First-principles data

Calculations on Ni2LaGe [Cmcm] ((001)-plane biaxial strain: -0.8%) with r2SCAN yield a volume of 17.8 Å³ per atom.

With rev-vdW-DF2, we obtain for ReTa3S8 [P-6m2] a volume of 19.0 Å³ per atom.

With PBEsol, we obtain for FeAl [R-3m] (remark: not the ground state) a volume of 12.6 Å³ per atom. In experiments on FeAl (Pm-3m), the volume is 12.32 Å³/atom (diffraction).

Calculations on SrGaSiH [P3m1] (-1.2% biaxial strain in the (10-10) plane) with PBEsol yield a volume of 17.9 Å³ per atom. In the lab, unstrained SrGaSiH (P3m1) shows a volume of 19.00 Å³/atom (diffraction).

With PBEsol, we obtain for Ga2CoHf6 [P-62m] (12 GPa) a volume of 17.1 Å³ per atom.

With PET-OMat-S (machine-learned potential), we obtain for InAu2Sc3 [P4/mmm] a volume of 20.8 Å³ per atom.

With PBEsol, we obtain for MoTaCN [P3m1] (ordered, space group P3m1, 19% unlike pairs) a volume of 10.5 Å³ per atom.

Calculations on Ga2MgS2Se2 [P1] with PBEsol yield a volume of 23.4 Å³ per atom.